Task: estimate the PBEsol+SOC result for SnCoMn2 [F-43m, no. 216] (-2.4% [111] uniaxial strain).
Answer: net magnetic moment 1.90 μB per atom
Measurements on unstrained SnCoMn2 (F-43m) find a saturation moment per atom of 0.745 μB (polycrystal, 5 K, SQUID).

Q: What does r²SCAN give for Ga2Tl2SSe3 [R3m, no. 160] (remark: doubtful: it includes the strain energy of another functional's geometry)?
A: The formation energy is -0.42 eV per atom.

Q: What does GGA-PBEsol give for Tl2SbBi [I-42d]?
A: The formation energy is 0.20 eV per atom.

Q: What does GAM give for LuAlBr6 [C2]?
A: The mean electronic relative permittivity is 3.473 and the long-wavelength refractive index (mean over directions) is 1.864.

Task: estimate the r²SCAN result for ordered Sc2Se1.75S1.25 [C2, no. 5].
Answer: mean electron effective mass 0.47 electron masses

Q: What does GGA-PBEsol give for Al6PAs4Sb [P3m1]?
A: The transverse speed of sound in a polycrystal is 3.176 km/s and the elastic Debye temperature is 368.3 K.

Task: estimate the r²SCAN result for Zn3Se2Te [Imm2, no. 44] ((001) biaxial strain, ε = +3%).
Answer: energy relative to the unstrained cell 9.829 meV/atom and mean in-plane stress, positive in tension 2.070 GPa

Task: estimate the MACE-MPA-0 (machine-learned potential) result for strontium disulfide [Immm, no. 71] (remark: without LO-TO splitting).
Answer: highest zone-center phonon frequency 440 cm⁻¹
In the lab, SrS2 (C2/c) shows a highest zone-centre phonon of 474 cm⁻¹ (nanostructure, Raman).

Task: estimate the GGA-PBEsol result for Cs2GeCl2I2 [I4/mmm].
Answer: mean electron effective mass 0.26 electron masses

Task: estimate the HSE result for Y2Ag2Te [P-6m2].
Answer: computed band gap 0.00 eV

Q: What does HSE give for NbTaCa4N6 [C2, no. 5]?
A: The mean electron effective mass is 0.51 electron masses.

Q: What does PET-MAD-S 1.6 (machine-learned potential) give for Ag2ZnSnS4 [I-42m]?
A: The formation energy is -0.51 eV per atom.

Task: estimate the PET-MAD-S 1.6 (machine-learned potential) result for SnCsCl2Br [Cm, no. 8].
Answer: formation energy -1.59 eV per atom

Q: What does PET-MAD-S 1.6 (machine-learned potential) give for Ca4Zn3CdSi4 [Imm2]?
A: The elastic Debye temperature is 401.2 K.

Q: What does r²SCAN give for Ga2ScYN4 [C2/m, no. 12]?
A: The volume is 11.5 Å³ per atom.

Task: estimate the rMS-RPBEl result for GaInBa2O5 [Ima2, no. 46].
Answer: formation energy -2.09 eV per atom